Relaxed structures from a DFT study of Mn on W's site in WO3 (P21/c)

They can include metastable forms and reference structures, such as a clean host or a free molecule. Learned potentials proposed many of the starting structures, and made any amorphous part.

A periodic cell (MnO120W39, charge -4, atomic moments summing to 2.9 μB), relaxed in r2SCAN:
160
Lattice="5.0934 -10.3897 7.7434 -10.3788 -5.1948 -7.7494 5.4774 -10.3897 -7.7316" pbc="T T T"
Mn -3.614 -14.289 -13.765
O -3.68 -14.58 -11.699
O -1.053 -16.549 -11.582
O -6.276 -11.403 -11.578
W -3.722 -14.303 -9.975
O 0.054 -18.353 -9.894
O -2.579 -18.001 -9.921
W 1.553 -14.296 -9.933
O -5.226 -13.174 -9.887
O 0.048 -13.172 -9.895
O -2.584 -12.81 -9.887
O -2.249 -20.591 -9.454
O -4.858 -15.764 -9.473
O -2.24 -15.404 -9.466
O -7.516 -10.215 -9.458
W -1.088 -22.085 -9.414
W -1.087 -16.892 -9.422
O 0.414 -15.765 -9.449
W -6.364 -11.705 -9.422
W -1.094 -11.699 -9.414
O -4.86 -10.571 -9.444
O -2.235 -10.211 -9.45
O 1.507 -19.151 -7.771
O 1.511 -13.96 -7.781
O -3.778 -8.758 -7.787
O -1.157 -22.385 -7.684
O -1.135 -17.187 -7.69
O -3.779 -14.007 -7.726
O -6.404 -12.018 -7.691
O -1.152 -12.007 -7.684
O 4.141 -12.038 -7.678
O -6.406 -6.849 -7.688
O 2.595 -20.981 -6.058
O -0.081 -20.575 -6.057
W 1.443 -19.572 -6.067
O 5.201 -15.38 -6.056
O 2.605 -10.579 -6.055
O -5.35 -10.183 -6.057
W 1.445 -9.172 -6.071
W -3.911 -9.044 -6.059
O -7.985 -5.392 -6.058
O -5.347 -4.994 -6.073
O -2.699 -15.774 -5.974
O 2.591 -15.766 -6.026
O -0.067 -15.378 -6.006
W -3.845 -14.369 -6.011
W 1.528 -14.219 -6.043
O -2.67 -10.534 -6.006
O -0.069 -10.174 -6.049
O 5.245 -10.179 -6.046
O 2.971 -23.598 -5.624
O 0.373 -23.195 -5.625
W -1.12 -22.204 -5.551
O -2.318 -18.342 -5.586
O 2.953 -13.147 -5.589
O 0.307 -12.772 -5.593
O 5.639 -12.798 -5.55
W 4.243 -11.611 -5.572
O 2.972 -7.995 -5.557
O -2.308 -7.938 -5.571
O -4.944 -7.569 -5.599
O 0.38 -7.574 -5.553
W -6.613 -6.479 -5.58
O 2.96 -18.386 -5.543
O 0.366 -17.991 -5.547
W -1.089 -16.879 -5.534
W 4.073 -16.943 -5.536
O -2.347 -13.168 -5.512
O -4.927 -12.766 -5.53
W -6.452 -11.766 -5.54
W -1.256 -11.71 -5.536
O -7.609 -8.012 -5.55
W -1.126 -6.533 -5.537
O 1.41 -19.826 -3.922
O 1.408 -14.594 -3.909
O 6.68 -14.627 -3.918
O -3.882 -9.402 -3.919
O 1.411 -9.413 -3.926
O -3.887 -4.232 -3.931
O 4.027 -21.795 -3.832
O -1.193 -16.569 -3.809
O 4.048 -16.558 -3.822
O -3.889 -14.574 -3.795
O -6.523 -11.353 -3.833
O -1.231 -11.352 -3.815
O 4.077 -11.35 -3.838
O -1.21 -6.157 -3.822
W 1.367 -19.494 -2.193
W 6.652 -19.491 -2.184
O -0.129 -18.371 -2.171
O 5.147 -18.359 -2.153
O -2.763 -18.004 -2.159
O 2.522 -18.006 -2.162
O 7.799 -18.003 -2.158
W 1.369 -14.289 -2.182
W 6.653 -14.296 -2.189
O -0.134 -13.159 -2.153
O 5.146 -13.162 -2.151
O 2.523 -12.802 -2.154
W -3.915 -9.094 -2.192
W 1.367 -9.1 -2.196
O -0.134 -7.962 -2.166
O -2.766 -7.607 -2.171
O 2.524 -7.61 -2.161
W 1.376 -3.903 -2.188
O -0.139 -2.785 -2.158
O -2.778 -2.429 -2.179
O -5.436 -13.147 -2.114
O -2.759 -12.785 -2.106
W -3.921 -14.284 -2.032
O 5.504 -20.96 -1.708
O 8.129 -20.611 -1.693
W -1.268 -16.893 -1.671
W 4.009 -16.891 -1.67
O -5.081 -15.786 -1.681
O 0.241 -15.766 -1.689
O 5.508 -15.76 -1.705
O -2.401 -15.423 -1.683
O 2.857 -15.405 -1.698
W -1.279 -11.693 -1.675
W 4.012 -11.692 -1.677
O -5.066 -10.555 -1.707
O 0.239 -10.556 -1.717
O -2.425 -10.196 -1.697
O 2.863 -10.202 -1.714
W -1.275 -6.497 -1.678
O 0.23 -5.371 -1.693
O -2.433 -5.017 -1.712
O 6.6 -19.157 -0.037
O -3.956 -14.009 -0.01
O 1.321 -13.951 -0.038
O 6.617 -13.964 -0.038
O 1.305 -8.768 -0.04
O -1.334 -6.822 0.049
O 1.32 -3.572 -0.036
O 3.983 -17.199 0.059
O -1.28 -11.99 0.057
O 3.975 -11.983 0.058
O 7.712 -15.777 1.707
O 2.436 -15.749 1.686
O 5.046 -15.356 1.723
W 1.251 -14.368 1.668
W 6.623 -14.335 1.681
O 2.395 -10.561 1.7
O -0.288 -10.18 1.7
W 1.221 -9.165 1.671
O 2.408 -5.391 1.677
W 1.249 -3.985 1.669
O 4.989 -10.157 1.76
O 2.764 -13.165 2.186
O 0.175 -12.778 2.185
O 5.44 -12.765 2.186
W -1.384 -11.813 2.185
W 3.926 -11.765 2.218
O 2.767 -7.969 2.187
O 0.146 -7.571 2.165
O 6.515 -14.602 3.829
O 1.208 -9.41 3.817
O 3.849 -11.378 3.93
W 3.813 -11.707 6.068

A periodic cell (MnO48W15, charge -4, atomic moments summing to 2.9 μB), relaxed in r2SCAN with forces of up to 0.27 eV/Å left:
64
Lattice="0 -10.3897 0 10.5708 0 0.0118 5.0934 -5.1948 7.7434" pbc="T T T"
O 6.502 -3.732 0.03
O 4.122 -6.718 0.09
O 9.331 -1.595 0.094
O 5.061 -10.208 1.64
O 2.425 -10.573 1.713
O 7.724 -10.547 1.696
W 6.567 -9.086 1.706
W 9.257 -6.592 1.748
O 2.418 -5.368 1.693
O 10.333 -5.027 1.66
W 1.281 -3.893 1.702
W 3.858 -1.312 1.714
Mn 1.281 -9.123 1.765
W 6.544 -3.902 1.796
O 10.377 -10.266 1.861
O 7.685 -5.374 1.857
O 2.755 -7.989 2.012
O 10.69 -7.65 2.028
O 5.034 -5.032 1.95
O 8.028 -2.756 2.121
O 5.376 -2.394 2.145
W 9.248 -11.64 2.219
O 8.035 -7.989 2.2
W 3.865 -6.573 2.22
O 2.744 -2.794 2.182
O 5.408 -7.648 2.264
O 10.683 -2.479 2.267
O 11.868 -9.3 3.822
O 3.883 -11.371 3.873
O 6.487 -9.496 3.861
O 9.241 -6.234 3.881
O 11.772 -4.302 3.869
O 9.062 -11.407 3.969
O 3.698 -6.3 3.966
O 6.544 -4.058 3.998
O 12.842 -12.782 5.501
O 7.564 -7.591 5.498
O 10.202 -13.226 5.614
W 3.847 -11.604 5.619
W 6.479 -9.08 5.574
W 11.722 -9.121 5.566
O 4.912 -8.037 5.604
O 10.206 -8.042 5.618
W 9.145 -6.418 5.641
W 11.763 -3.885 5.581
O 4.892 -13.18 5.662
O 7.573 -12.742 5.802
O 12.821 -7.589 5.767
W 6.416 -3.901 5.79
O 10.664 -10.639 5.918
O 13.269 -10.173 6.025
O 5.317 -5.457 5.952
O 8.015 -5.011 6.003
W 9.085 -11.7 6.087
O 5.352 -10.604 6.062
O 7.997 -10.153 6.099
W 14.36 -6.524 6.093
O 10.65 -5.422 6.072
O 13.261 -4.983 6.104
O 6.347 -14.151 7.725
O 11.693 -13.913 7.724
O 14.215 -11.981 7.734
O 6.397 -8.725 7.718
O 8.998 -6.843 7.707

A periodic cell (MnO48W15, charge +1, net moment 2 μB), relaxed in HSE06 with forces of up to 0.49 eV/Å left:
64
Lattice="0 -10.3897 0 10.5708 0 0.0118 5.0934 -5.1948 7.7434" pbc="T T T"
O 9.163 -1.596 0.041
O 3.93 -1.532 0.043
O 3.834 -6.827 0.052
O 9.292 -6.752 0.083
O 1.109 -9.035 0.234
O 10.8 -9.766 0.809
O 5.028 -5.057 1.551
W 6.483 -4.023 1.599
O 5.254 -10.286 1.732
W 6.554 -9.048 1.684
O 7.732 -5.301 1.728
O 10.357 -4.961 1.742
W 1.239 -3.865 1.67
O 8.038 -10.404 1.757
O 2.442 -5.31 1.802
O 2.574 -10.439 1.854
O 5.432 -7.606 2.05
O 10.713 -2.249 1.998
Mn 1.475 -9.063 2.116
O 5.391 -2.466 2.066
W 9.047 -11.854 2.235
W 3.917 -11.72 2.218
O 8.054 -7.878 2.186
O 10.757 -7.618 2.242
W 9.309 -6.572 2.238
W 3.87 -6.499 2.206
O 2.723 -2.712 2.167
O 7.953 -2.802 2.295
O 2.815 -7.932 2.369
O 6.511 -9.354 3.822
O 6.367 -4.246 3.751
O 11.709 -4.09 3.831
O 3.975 -11.464 3.937
O 9.208 -11.47 3.929
O 11.662 -9.508 3.86
O 9.19 -6.17 3.935
O 4.002 -6.144 3.9
W 6.419 -3.882 5.431
W 6.472 -9.014 5.527
O 12.921 -7.708 5.491
W 11.746 -3.807 5.546
O 7.585 -12.918 5.575
O 12.941 -12.867 5.604
W 11.715 -9.028 5.587
O 4.944 -7.996 5.613
O 10.24 -7.974 5.632
O 7.642 -7.657 5.58
O 4.954 -13.229 5.694
O 10.226 -13.184 5.684
O 13.163 -5.127 5.944
O 5.307 -10.562 6.035
O 7.877 -10.306 5.974
O 13.176 -10.305 6.012
O 7.844 -5.068 6.025
W 9.101 -11.648 6.102
W 14.427 -11.615 6.114
O 10.545 -10.572 6.121
W 14.401 -6.451 6.08
W 9.112 -6.395 6.086
O 5.294 -5.391 6.059
O 10.569 -5.349 6.056
O 11.758 -8.786 7.65
O 11.779 -14.027 7.711
O 6.448 -8.825 7.699

A periodic cell (MnO48W15, net moment 1 μB), relaxed in HSE06 with forces of up to 0.19 eV/Å left:
64
Lattice="0 -10.3897 0 10.5708 0 0.0118 5.0934 -5.1948 7.7434" pbc="T T T"
O 3.897 -6.801 0.042
O 9.175 -1.608 0.037
O 3.897 -1.548 0.038
O 1.497 -8.776 0.106
O 9.121 -6.677 0.055
O 10.518 -10.28 1.605
O 5.093 -5.109 1.645
W 6.453 -3.95 1.649
W 1.266 -3.948 1.643
O 7.938 -10.386 1.733
O 5.197 -10.307 1.681
W 6.558 -9.129 1.657
O 2.5 -5.282 1.731
O 10.399 -5.043 1.702
O 2.532 -10.439 1.835
Mn 1.285 -9.071 1.895
O 7.792 -5.23 1.863
O 10.593 -7.707 2.026
O 5.376 -2.47 2.035
O 5.341 -7.688 2.11
O 10.702 -2.382 2.078
W 9.156 -11.787 2.22
W 3.831 -11.683 2.194
O 7.921 -7.839 2.207
W 3.872 -6.593 2.216
W 9.19 -6.542 2.209
O 2.708 -2.711 2.175
O 7.963 -2.69 2.232
O 2.653 -7.884 2.267
O 6.469 -9.397 3.828
O 11.662 -9.348 3.808
O 11.727 -4.164 3.823
O 3.983 -11.466 3.919
O 9.216 -11.404 3.916
O 3.938 -6.185 3.914
O 9.261 -6.235 3.929
O 6.35 -4.158 3.86
O 7.629 -12.859 5.54
O 12.934 -12.862 5.549
W 6.456 -9.004 5.524
W 11.744 -9.024 5.531
O 12.898 -7.663 5.532
O 7.626 -7.647 5.542
W 11.743 -3.809 5.527
O 10.229 -13.179 5.632
O 4.935 -7.974 5.596
W 6.471 -3.843 5.553
O 10.212 -7.994 5.681
O 4.968 -13.188 5.821
O 13.164 -10.282 5.897
O 7.882 -10.278 5.99
O 7.878 -5.074 5.987
O 13.164 -5.094 5.981
W 9.112 -11.62 6.09
W 14.417 -11.619 6.091
O 10.567 -10.568 6.066
O 5.28 -10.539 6.065
W 9.144 -6.437 6.078
W 14.412 -6.42 6.085
O 5.288 -5.36 6.113
O 10.575 -5.356 6.071
O 11.736 -13.991 7.697
O 11.754 -8.858 7.681
O 6.434 -8.801 7.68

A periodic cell (MnO48W15, charge -1, net moment 2 μB), relaxed in HSE06 with forces of up to 0.21 eV/Å left:
64
Lattice="0 -10.3897 0 10.5708 0 0.0118 5.0934 -5.1948 7.7434" pbc="T T T"
O 4.011 -6.754 0.032
O 9.205 -6.739 0.043
O 3.923 -1.571 0.015
O 9.29 -1.565 0.018
O 1.296 -8.835 0.125
W 6.542 -9.16 1.644
W 1.267 -3.967 1.644
W 6.516 -3.909 1.645
O 7.806 -10.446 1.714
O 5.107 -10.247 1.692
O 2.502 -5.313 1.692
O 5.118 -5.052 1.738
O 10.41 -5.078 1.701
O 2.486 -10.516 1.817
O 10.416 -10.267 1.762
O 7.798 -5.226 1.785
Mn 11.803 -9.155 1.908
O 2.698 -7.929 2.13
O 5.385 -7.65 2.141
O 8.016 -2.64 2.091
O 5.393 -2.421 2.058
W 3.825 -11.7 2.191
W 9.274 -11.708 2.202
O 7.949 -7.864 2.168
O 10.623 -7.691 2.153
W 3.886 -6.607 2.189
W 9.214 -6.574 2.213
O 2.734 -2.765 2.167
O 10.707 -2.478 2.164
O 6.489 -9.395 3.83
O 11.77 -9.35 3.825
O 11.783 -4.217 3.846
O 6.492 -4.095 3.843
O 3.935 -11.451 3.923
O 9.169 -11.426 3.929
O 3.869 -6.229 3.905
O 9.198 -6.203 3.93
W 6.456 -9.005 5.525
W 11.758 -9.016 5.549
W 6.473 -3.843 5.548
W 11.739 -3.808 5.536
O 10.22 -13.191 5.581
O 12.914 -12.841 5.567
O 4.939 -7.993 5.577
O 10.225 -7.992 5.609
O 7.625 -7.645 5.555
O 12.91 -7.637 5.588
O 4.946 -13.208 5.705
O 7.613 -12.847 5.686
O 5.321 -10.572 6.042
O 10.613 -10.579 5.998
O 7.923 -10.256 6.007
O 13.208 -10.26 5.962
O 5.335 -5.375 6.012
O 7.914 -5.062 5.993
O 13.21 -5.059 6.021
W 9.132 -11.607 6.065
W 14.432 -11.624 6.077
W 9.148 -6.429 6.058
W 14.414 -6.411 6.06
O 10.609 -5.377 6.055
O 11.69 -8.845 7.649
O 11.688 -13.99 7.677
O 6.413 -8.801 7.679

A periodic cell (MnO48W15, charge -2, net moment 3 μB), relaxed in HSE06 with forces of up to 0.18 eV/Å left:
64
Lattice="0 -10.3897 0 10.5708 0 0.0118 5.0934 -5.1948 7.7434" pbc="T T T"
O 4.068 -6.706 0.031
O 9.159 -6.704 0.028
O 3.941 -1.589 0.021
O 9.286 -1.582 0.027
W 6.549 -9.149 1.648
W 1.267 -3.957 1.645
O 7.78 -10.473 1.692
O 5.104 -10.238 1.693
Mn 1.269 -9.137 1.706
O 2.49 -5.307 1.682
O 10.396 -5.068 1.701
W 6.543 -3.907 1.737
O 2.488 -10.519 1.758
O 10.416 -10.29 1.759
O 7.787 -5.27 1.871
O 5.109 -5.053 1.851
O 2.715 -7.92 2.022
O 10.638 -7.683 2.012
O 8.008 -2.658 2.119
O 5.367 -2.419 2.101
W 3.83 -11.69 2.179
W 9.285 -11.679 2.186
O 7.971 -7.902 2.164
O 5.392 -7.653 2.171
W 3.896 -6.597 2.188
W 9.236 -6.586 2.193
O 2.712 -2.753 2.167
O 10.685 -2.491 2.179
O 6.499 -9.409 3.836
O 11.792 -9.281 3.799
O 11.783 -4.226 3.847
O 3.908 -11.411 3.912
O 9.153 -11.397 3.917
O 3.79 -6.277 3.912
O 9.28 -6.28 3.921
O 6.501 -4.056 3.986
W 6.444 -8.991 5.527
W 11.761 -9.036 5.514
W 11.728 -3.802 5.537
O 10.205 -13.203 5.574
O 12.883 -12.82 5.558
O 4.919 -8.013 5.564
O 10.211 -8.032 5.646
O 7.609 -7.631 5.552
W 6.478 -14.2 5.735
O 4.9 -13.18 5.697
O 7.625 -12.787 5.709
O 12.875 -7.625 5.65
O 10.641 -10.598 5.948
O 13.213 -10.239 5.935
O 5.333 -10.575 6.046
O 7.946 -10.216 6.032
O 5.316 -5.424 5.974
O 7.97 -5.079 5.967
O 13.218 -5.031 6.041
W 9.124 -11.588 6.06
W 14.436 -11.625 6.061
W 9.168 -6.443 6.061
W 14.392 -6.409 6.065
O 10.638 -5.395 6.062
O 6.414 -14.131 7.705
O 11.678 -13.966 7.684
O 11.68 -8.907 7.744
O 6.396 -8.782 7.681

A periodic cell (MnO48W15, charge -3, net moment 4 μB), relaxed in HSE06 with forces of up to 0.14 eV/Å left:
64
Lattice="0 -10.3897 0 10.5708 0 0.0118 5.0934 -5.1948 7.7434" pbc="T T T"
O 4.107 -6.69 0.042
O 9.153 -6.693 0.042
O 3.947 -1.587 0.034
O 9.308 -1.584 0.042
O 2.485 -10.52 1.745
O 7.772 -10.483 1.682
O 5.099 -10.23 1.705
Mn 1.278 -9.109 1.706
W 6.553 -9.145 1.659
O 2.477 -5.317 1.674
O 10.383 -5.052 1.708
W 1.272 -3.955 1.657
W 6.548 -3.885 1.741
O 10.407 -10.278 1.776
O 7.768 -5.281 1.867
O 5.095 -5.042 1.877
O 2.731 -7.919 1.988
O 10.648 -7.665 2.01
O 8.001 -2.666 2.095
O 5.36 -2.412 2.104
W 3.821 -11.675 2.174
W 9.294 -11.665 2.181
O 7.984 -7.913 2.159
O 5.405 -7.647 2.186
W 3.912 -6.583 2.184
W 9.23 -6.571 2.189
O 2.709 -2.753 2.164
O 10.678 -2.487 2.196
O 6.514 -9.413 3.828
O 11.805 -9.269 3.77
O 11.798 -4.232 3.838
O 3.89 -11.406 3.902
O 9.122 -11.407 3.905
O 3.768 -6.288 3.903
O 9.26 -6.27 3.913
O 6.51 -4.039 3.974
W 6.465 -9.069 5.537
W 11.742 -9.107 5.497
W 11.749 -3.878 5.545
O 10.271 -13.148 5.582
O 12.919 -12.833 5.578
O 4.982 -7.956 5.576
O 10.273 -7.962 5.638
O 7.64 -7.64 5.575
O 4.963 -13.112 5.706
O 7.654 -12.803 5.746
O 12.898 -7.638 5.68
W 6.449 -3.899 5.732
O 10.606 -10.553 5.891
O 13.211 -10.22 5.931
O 5.268 -5.379 5.944
O 5.298 -10.528 6.021
O 7.942 -10.214 6.031
O 10.6 -5.35 6.037
O 7.962 -5.068 5.972
O 13.21 -5.038 6.044
W 9.09 -11.676 6.055
W 14.398 -11.671 6.062
W 9.13 -6.49 6.061
W 14.361 -6.499 6.064
O 6.398 -14.137 7.717
O 11.676 -13.966 7.698
O 11.656 -8.916 7.749
O 6.395 -8.777 7.697

A periodic cell (MnO48W15, charge -4, net moment 3 μB), relaxed in HSE06 with forces of up to 0.15 eV/Å left:
64
Lattice="0 -10.3897 0 10.5708 0 0.0118 5.0934 -5.1948 7.7434" pbc="T T T"
O 4.097 -6.695 0.031
O 9.149 -6.698 0.029
O 6.573 -3.734 0.01
O 3.938 -1.583 0.03
O 9.299 -1.583 0.039
O 7.763 -10.497 1.687
O 5.126 -10.246 1.705
Mn 1.28 -9.088 1.72
W 6.568 -9.102 1.664
O 2.481 -5.3 1.678
O 10.397 -5.059 1.704
W 1.282 -3.909 1.661
O 2.517 -10.515 1.76
O 10.402 -10.309 1.787
W 6.556 -3.878 1.76
O 7.762 -5.308 1.869
O 5.103 -5.063 1.876
O 2.725 -7.884 1.987
O 10.611 -7.669 2.003
O 7.99 -2.689 2.101
O 5.35 -2.447 2.096
W 3.839 -11.636 2.172
W 9.277 -11.632 2.178
O 7.979 -7.923 2.157
O 5.388 -7.67 2.178
W 3.893 -6.561 2.184
W 9.251 -6.54 2.186
O 2.697 -2.74 2.166
O 10.653 -2.511 2.188
O 6.514 -9.418 3.837
O 11.804 -9.254 3.785
O 11.797 -4.238 3.843
O 3.903 -11.393 3.91
O 9.122 -11.399 3.913
O 3.762 -6.291 3.916
O 9.276 -6.274 3.921
O 6.513 -4.044 3.978
W 6.465 -9.076 5.544
W 11.738 -9.107 5.515
W 11.748 -3.885 5.55
O 10.261 -13.165 5.582
O 12.905 -12.824 5.569
O 4.968 -7.976 5.578
O 7.63 -7.633 5.569
O 4.942 -13.122 5.685
O 7.647 -12.785 5.727
O 10.259 -7.979 5.652
O 12.883 -7.629 5.691
W 6.444 -3.896 5.763
O 10.62 -10.571 5.895
O 13.224 -10.211 5.929
O 5.273 -5.403 5.936
W 9.089 -11.682 6.045
W 14.397 -11.674 6.049
O 5.313 -10.542 6.032
O 7.955 -10.202 6.033
O 10.614 -5.364 6.044
O 7.983 -5.063 5.957
O 13.222 -5.028 6.041
W 9.125 -6.488 6.053
W 14.366 -6.503 6.056
O 6.404 -14.153 7.66
O 11.685 -13.959 7.693
O 6.4 -8.764 7.69

A periodic cell (MnO48W15, charge -4, net moment 5 μB), relaxed in HSE06 with forces of up to 0.16 eV/Å left:
64
Lattice="0 -10.3897 0 10.5708 0 0.0118 5.0934 -5.1948 7.7434" pbc="T T T"
O 4.118 -6.686 0.027
O 9.167 -6.691 0.04
O 4.021 -1.662 0.029
O 9.29 -1.616 0.029
O 2.47 -10.724 1.664
O 7.687 -10.559 1.713
O 5.05 -10.187 1.741
O 10.247 -10.218 1.724
W 6.555 -9.158 1.684
Mn 1.259 -9.082 1.7
O 2.403 -5.389 1.684
O 10.302 -4.923 1.742
W 1.28 -3.964 1.679
W 6.542 -3.854 1.705
O 7.683 -5.32 1.796
O 5.045 -4.978 1.827
O 2.848 -7.946 1.995
O 10.669 -7.432 2.118
O 8.065 -2.74 2.071
O 5.456 -2.377 2.122
W 3.823 -11.707 2.187
W 9.311 -11.674 2.178
O 8.036 -7.967 2.162
O 5.476 -7.589 2.196
W 3.949 -6.571 2.182
W 9.18 -6.517 2.223
O 2.805 -2.873 2.207
O 10.772 -2.395 2.202
O 11.814 -9.301 3.731
O 6.514 -9.411 3.848
O 3.862 -11.391 3.916
O 9.124 -11.414 3.908
O 3.798 -6.254 3.904
O 9.132 -6.181 3.947
O 11.791 -4.239 3.857
O 6.53 -4.069 3.984
W 11.741 -9.115 5.463
O 10.276 -13.155 5.598
O 12.911 -12.834 5.594
W 6.475 -9.088 5.561
O 4.977 -7.97 5.584
O 10.271 -7.95 5.552
O 7.636 -7.644 5.597
O 12.897 -7.633 5.626
W 11.76 -3.898 5.567
O 4.948 -13.108 5.668
O 7.664 -12.8 5.719
W 6.449 -3.913 5.758
O 10.608 -10.545 5.872
O 13.206 -10.21 5.927
W 9.097 -11.699 6.037
O 5.304 -10.532 6.036
O 7.945 -10.217 6.033
O 5.264 -5.393 5.957
O 10.602 -5.358 6.043
W 14.4 -11.681 6.057
W 9.13 -6.502 6.064
W 14.37 -6.523 6.05
O 7.956 -5.079 6.053
O 13.212 -5.043 6.05
O 6.376 -14.08 7.66
O 11.68 -13.986 7.716
O 11.645 -8.862 7.708
O 6.417 -8.778 7.715

A periodic cell (MnO48W15, charge -5, net moment 2 μB), relaxed in HSE06 with forces of up to 0.13 eV/Å left:
64
Lattice="0 -10.3897 0 10.5708 0 0.0118 5.0934 -5.1948 7.7434" pbc="T T T"
O 4.099 -6.696 0.045
O 9.131 -6.695 0.042
O 6.589 -3.726 0.024
O 3.925 -1.582 0.043
O 9.301 -1.585 0.054
O 7.754 -10.502 1.69
O 5.116 -10.234 1.698
Mn 1.28 -9.08 1.718
W 6.565 -9.092 1.673
O 2.473 -5.303 1.681
O 10.389 -5.046 1.698
W 1.279 -3.898 1.669
O 2.507 -10.515 1.765
O 10.397 -10.293 1.776
W 6.558 -3.871 1.772
O 7.754 -5.312 1.88
O 5.097 -5.051 1.869
O 2.73 -7.885 1.996
O 10.619 -7.658 1.994
O 8.002 -2.692 2.113
O 5.358 -2.434 2.092
W 3.84 -11.629 2.165
W 9.274 -11.619 2.17
O 7.988 -7.931 2.163
O 5.395 -7.66 2.178
W 3.889 -6.551 2.179
W 9.254 -6.534 2.179
O 2.705 -2.744 2.17
O 10.664 -2.495 2.187
O 6.504 -9.428 3.824
O 11.791 -9.247 3.766
O 11.787 -4.247 3.83
O 3.908 -11.394 3.902
O 9.132 -11.39 3.905
O 3.773 -6.281 3.908
O 9.28 -6.275 3.912
O 6.5 -4.035 3.965
W 6.469 -9.118 5.543
W 11.746 -9.107 5.5
W 11.753 -3.927 5.547
O 10.283 -13.145 5.593
O 12.923 -12.847 5.563
O 4.989 -7.958 5.589
O 7.648 -7.657 5.564
O 4.961 -13.102 5.7
O 7.673 -12.804 5.713
O 10.279 -7.956 5.663
O 12.909 -7.644 5.678
W 6.455 -3.899 5.759
O 10.6 -10.541 5.902
O 13.196 -10.231 5.914
O 5.257 -5.376 5.944
O 7.954 -5.085 5.946
O 5.286 -10.526 6.032
O 7.93 -10.23 6.029
O 10.586 -5.346 6.042
O 13.2 -5.053 6.038
W 9.113 -11.704 6.05
W 14.376 -11.699 6.053
W 9.105 -6.516 6.057
W 14.387 -6.525 6.062
O 6.42 -14.142 7.667
O 11.692 -13.956 7.702
O 6.408 -8.76 7.699

A periodic cell (MnO48W15, charge +1, net moment 4 μB), relaxed in HSE06 with forces of up to 0.46 eV/Å left:
64
Lattice="0 -10.3897 0 10.5708 0 0.0118 5.0934 -5.1948 7.7434" pbc="T T T"
O 9.161 -1.595 0.044
O 3.93 -1.534 0.043
O 3.84 -6.822 0.052
O 9.285 -6.752 0.083
O 1.12 -9.033 0.231
O 10.811 -9.776 0.81
O 5.028 -5.055 1.557
W 6.487 -4.024 1.602
O 5.25 -10.285 1.729
W 6.555 -9.053 1.683
O 7.732 -5.301 1.732
O 10.357 -4.967 1.739
W 1.238 -3.871 1.669
O 2.572 -10.433 1.848
O 8.032 -10.404 1.756
O 2.446 -5.304 1.802
O 10.711 -2.255 2
Mn 1.478 -9.063 2.109
O 5.43 -7.607 2.053
O 5.392 -2.464 2.068
W 9.049 -11.854 2.232
W 3.919 -11.724 2.218
O 8.05 -7.879 2.188
O 10.754 -7.624 2.238
W 9.308 -6.576 2.237
W 3.876 -6.502 2.208
O 2.719 -2.706 2.168
O 7.954 -2.801 2.297
O 2.806 -7.925 2.363
O 6.507 -9.355 3.822
O 6.367 -4.241 3.757
O 11.709 -4.093 3.83
O 3.974 -11.463 3.937
O 9.209 -11.466 3.926
O 11.67 -9.498 3.854
O 9.192 -6.173 3.935
O 4 -6.148 3.902
W 6.419 -3.881 5.44
W 6.47 -9.014 5.528
O 12.92 -7.706 5.495
W 11.745 -3.807 5.545
O 7.585 -12.916 5.58
O 12.939 -12.867 5.602
W 11.716 -9.028 5.584
O 4.942 -7.996 5.615
O 10.24 -7.976 5.632
O 7.641 -7.658 5.579
O 4.952 -13.228 5.696
O 10.225 -13.184 5.682
O 13.164 -5.125 5.946
O 5.306 -10.562 6.037
O 7.877 -10.305 5.974
O 13.175 -10.304 6.009
O 7.847 -5.069 6.023
W 9.102 -11.646 6.102
W 14.426 -11.616 6.114
O 10.547 -10.571 6.115
W 14.401 -6.45 6.082
W 9.113 -6.396 6.086
O 5.294 -5.392 6.059
O 10.571 -5.35 6.056
O 11.777 -14.025 7.711
O 6.447 -8.826 7.699
O 11.757 -8.789 7.653

A periodic cell (MnO48W15, charge -1, net moment 4 μB), relaxed in HSE06 with forces of up to 0.17 eV/Å left:
64
Lattice="0 -10.3897 0 10.5708 0 0.0118 5.0934 -5.1948 7.7434" pbc="T T T"
O 4.043 -6.727 0.032
O 9.198 -6.726 0.038
O 3.92 -1.56 0.018
O 9.3 -1.549 0.023
O 1.269 -8.945 0.066
W 6.548 -9.155 1.645
W 1.27 -3.965 1.644
O 7.807 -10.453 1.702
O 5.113 -10.243 1.698
O 10.432 -10.243 1.729
O 2.48 -5.327 1.69
O 10.39 -5.051 1.706
W 6.514 -3.927 1.668
O 2.487 -10.529 1.842
O 7.779 -5.241 1.809
O 5.095 -5.051 1.786
Mn 11.817 -9.169 1.915
O 2.703 -7.944 2.046
O 10.643 -7.669 2.121
O 8.031 -2.65 2.088
O 5.4 -2.416 2.064
W 3.836 -11.705 2.195
W 9.268 -11.713 2.186
O 7.965 -7.877 2.163
O 5.389 -7.646 2.15
W 3.886 -6.613 2.18
W 9.234 -6.583 2.209
O 2.743 -2.775 2.167
O 10.715 -2.455 2.159
O 6.492 -9.393 3.833
O 11.785 -9.314 3.833
O 11.778 -4.209 3.845
O 3.943 -11.453 3.926
O 9.162 -11.412 3.911
O 3.819 -6.273 3.903
O 9.224 -6.23 3.929
O 6.504 -4.063 3.863
W 6.448 -8.993 5.527
W 11.727 -3.796 5.536
O 10.2 -13.195 5.573
O 12.895 -12.827 5.569
W 11.759 -9.023 5.558
O 4.931 -7.994 5.579
O 10.22 -8.005 5.635
O 7.617 -7.637 5.557
O 12.897 -7.629 5.637
W 6.467 -3.837 5.575
O 4.928 -13.202 5.686
O 7.6 -12.834 5.738
O 5.332 -10.576 6.043
O 10.627 -10.59 5.972
O 13.216 -10.25 5.952
O 7.935 -10.243 6.011
O 5.331 -5.38 5.991
O 7.928 -5.063 5.962
O 13.215 -5.044 6.022
W 9.13 -11.596 6.065
W 14.439 -11.624 6.073
W 9.154 -6.428 6.059
W 14.399 -6.405 6.061
O 10.619 -5.38 6.056
O 11.682 -13.978 7.68
O 11.683 -8.878 7.677
O 6.413 -8.797 7.68
